r2SCAN gives LiFeF₄ in P2₁/c a net magnetic moment μ of 0.00 Bohr magnetons per atom.
LDA gives 1T-CrTe₂ in P3̄m1 a net magnetic moment μ of 0.79 Bohr magnetons per atom. Experimentally, it has a saturation moment per atom of 0.7 μB (magnetisation).